Experimentally, CdTe (F-43m) has a highest zone-centre phonon of 141 cm⁻¹ (Raman scattering). According to DFT-PBE, CdTe (remark: without LO-TO splitting) has a highest Γ-point phonon frequency of 132 1/cm.